How well do first-principles methods describe Rb2AgI3 (Pnma)?

Density. Calculations give 4.47 g/cm³ with r2SCAN+rVV10 and 4.46 g/cm³ with HSEsol. Experiment gives 4.23 g/cm³ (K2AgI3 type, single crystal, measured density).

Volume. Calculations give 40.9 Å³/atom with HSEsol and 40.8 Å³/atom with r2SCAN+rVV10. Experiment gives 41.90 Å³/atom (diffraction).